Computed values

Q: What does r²SCAN give for ordered Mg$_{1.5}$Zn$_{0.5}$In (No. 38)?
A: The a-axis length is 4.726 angstrom, the b is 3.280 angstrom, the c-axis length is 5.595 angstrom, the density ρ is 4.695 g/cc, the average distance from each atom to its closest neighbor is 2.993 angstrom and the mean bond length at the In site for 12-fold coordination is 3.150 angstrom.

Task: estimate the r2SCAN+D3(BJ) result for TaMo3S8 (P-6m2).
Answer: a-axis length 3.210 angstrom and c-axis length 24.54 angstrom

As measured, BaRu2As2 (I4/mmm) has a = 4.152, c = 12.25 Å (ThCr2Si2-type tetragonal, 300 K, powder XRD).
Q: What does GGA-PBEsol give for ThCr2Si2-type BaRu$_{2}$As$_{2}$?
A: The a-axis length is 4.148 angstrom, the c-axis length is 12.11 angstrom, the density ρ is 7.801 g/cc, the average distance from each atom to its closest neighbor is 2.618 angstrom and the shortest interatomic contact is 2.413 angstrom.

Task: estimate the GGA-PBEsol result for Ti$_{2}$CoAuGe$_{2}$ (No. 31).
Answer: a-axis length 3.790 angstrom, b 6.306 angstrom, c-axis length 7.405 angstrom, density ρ 9.325 g/cc, average distance from each atom to its closest neighbor 2.468 angstrom and shortest interatomic contact 2.394 angstrom

Q: What does PBE+D3(BJ) give for Sb$_\text{Se}$ in NbSeTe (No. 164) (1 in every 8 substituted)?
A: The a-axis length is 3.560 angstrom, the c-axis length is 12.88 angstrom, the average bond length at the dopant site (3 nearest neighbors) is 2.783 angstrom and the change in cell volume per atom is 0.756 %.

Q: What does GGA-PBE give for Ta$_\text{Nb}$ (site 2 of 2) in ordered NbAs$_{0.5}$P$_{0.5}$ (No. 7) (1 in every 16 substituted)?
A: The a-axis length is 4.823 angstrom, the b is 4.823 angstrom, the c-axis length is 6.269 angstrom, the average bond length at the dopant site (6 nearest neighbors) is 2.593 angstrom and the change in cell volume per atom is -0.029 %.

Task: estimate the r²SCAN result for ordered Mg$_{0.5}$Cd$_{0.5}$Te (No. 156).
Answer: a-axis length 4.604 angstrom, c-axis length 7.519 angstrom, density ρ 4.715 g/cc, average distance from each atom to its closest neighbor 2.810 angstrom and shortest interatomic contact 2.800 angstrom

Q: What does r²SCAN give for Ta$_{3}$NbC$_{3}$Si (No. 71)?
A: The a-axis length is 4.647 angstrom, the b is 4.685 angstrom and the c-axis length is 9.247 angstrom.